Computed values

WSi (space group P213) was studied in HSE12s, where its mean atomic volume equals 14.2 Å3/atom. zinc-blende MgSe (space group F-43m) was studied in PBEsol+D3, where its mean atomic volume equals 25.9 Å3/atom. cubic perovskite CsCaBr3 (under uniaxial strain of -0.5% in the [001] direction) was studied in GGA-PBEsol, where its mean atomic volume equals 35.9 Å3/atom. TiNbAl (space group P63/mmc) was studied in MACE-MPA-0 (machine-learned potential), where its mean atomic volume equals 16.8 Å3/atom. In experiments on RuO2 (P42/mnm), the volume is 10.46 Å³/atom (diffraction). RuO2 (space group Pa-3) was studied in r2SCAN meta-GGA, where its mean atomic volume equals 9.5 Å3/atom. Within GGA-PBEsol, ScInAl2N4 (space group No. 166) is found to have a mean atomic volume of 10.1 Å3/atom. Within GGA-PBEsol, MnCo (space group No. 51) is found to have a mean atomic volume of 10.0 Å3/atom. AuLi2PSe4 (space group No. 121) was studied in GGA-PBEsol, where its mean atomic volume equals 22.5 Å3/atom. AgAuAl2O4 (space group No. 187) (under uniaxial strain of +1% in the [0001] direction) was studied in r²SCAN+D3(BJ), where its mean atomic volume equals 11.0 Å3/atom. Within r²SCAN+D4+SOC, Zn3Cd3SeTe5 (space group No. 156) is found to have a mean atomic volume of 30.4 Å3/atom. FeB-type TiSi (space group No. 62) (-0.5% biaxial strain parallel to (001)) was studied in r2SCAN meta-GGA, where its mean atomic volume equals 14.6 Å3/atom. Within PBEsol0, MgPb4SSe4 (space group No. 160) is found to have a mean atomic volume of 33.8 Å3/atom.